{"compound": "cubic SiCCl4F4", "space_group": "P-43m", "method": "r2SCAN+rVV10", "mean atomic volume [Å³/atom]": 22.2}
{"compound": "Ca2Co2O5", "space_group": "Ima2", "method": "r2SCAN+U", "mean atomic volume [Å³/atom]": 11.9, "measured": "Ca2Co2O5 (Pbcm): volume 11.94 Å³/atom (100 K, diffraction)"}
{"compound": "orthorhombic NbMgB3H", "space_group": "Cmcm", "system": "no spin", "method": "r²SCAN", "mean atomic volume [Å³/atom]": 9.8}
{"compound": "Eu2BN2Br", "space_group": "Pnnm", "method": "r²SCAN", "mean atomic volume [Å³/atom]": 20.7}
{"compound": "tetragonal Os2UP2", "space_group": "I4/mmm", "method": "r²SCAN", "mean atomic volume [Å³/atom]": 15.8}
{"compound": "CsYbBr3", "space_group": "Pm-3m", "method": "r²SCAN", "mean atomic volume [Å³/atom]": 37.2}
{"compound": "MnPdF6", "space_group": "I4/m", "method": "r2SCAN+U", "mean atomic volume [Å³/atom]": 14.3}
{"compound": "orthorhombic BeIF", "space_group": "C2221", "method": "HSE06+D3", "mean atomic volume [Å³/atom]": 20.3}
{"compound": "K2Ba4W2O11", "space_group": "P1", "method": "r²SCAN", "mean atomic volume [Å³/atom]": 17.4}
{"compound": "B2 CsBr", "method": "HSEsol", "mean atomic volume [Å³/atom]": 38.4}
{"compound": "monoclinic Hf5Co2O12", "space_group": "C2/m", "method": "PBE", "mean atomic volume [Å³/atom]": 13.3}
{"compound": "tetragonal PdSrF4", "space_group": "I4/mcm", "method": "r2SCAN+rVV10", "mean atomic volume [Å³/atom]": 14.9}
{"compound": "tetragonal TaBa2O3N", "space_group": "I4mm", "method": "r²SCAN", "mean atomic volume [Å³/atom]": 16.4}
{"compound": "CaZnPb", "space_group": "P63mc", "method": "r²SCAN", "mean atomic volume [Å³/atom]": 24.8}
{"compound": "CsSn2Cl5", "space_group": "I4/mcm", "method": "r2SCAN+rVV10", "mean atomic volume [Å³/atom]": 30.0, "measured": "volume 30.91 Å³/atom (diffraction)"}
{"compound": "rock-salt AgF", "space_group": "Fm-3m", "method": "r²SCAN", "mean atomic volume [Å³/atom]": 14.9, "measured": "volume 14.89 Å³/atom (diffraction)"}
{"compound": "orthorhombic Lu2KF7", "space_group": "Cmmm", "method": "r²SCAN", "mean atomic volume [Å³/atom]": 14.7}
{"compound": "orthorhombic Cr2NiO4", "space_group": "Imma", "method": "r²SCAN", "mean atomic volume [Å³/atom]": 10.2, "measured": "Cr2NiO4 (I41/amd): volume 10.22 Å³/atom (200 K, diffraction)"}
{"compound": "CsBe3SeI5", "space_group": "C2221", "method": "r2SCAN+rVV10", "mean atomic volume [Å³/atom]": 34.0}
{"compound": "cubic SnPbPd", "space_group": "F-43m", "method": "r²SCAN", "mean atomic volume [Å³/atom]": 24.2}
{"compound": "monoclinic ZrAg7F15", "space_group": "Cm", "method": "r²SCAN", "mean atomic volume [Å³/atom]": 14.4}
{"compound": "orthorhombic RbGeH3", "space_group": "Pnma", "method": "r2SCAN+rVV10", "mean atomic volume [Å³/atom]": 17.9}
{"compound": "rhombohedral K2B2S3O13", "space_group": "R32", "method": "r²SCAN", "mean atomic volume [Å³/atom]": 14.5}
{"compound": "tetragonal Pt2MnLu2", "space_group": "P4/mbm", "method": "r²SCAN", "mean atomic volume [Å³/atom]": 20.2}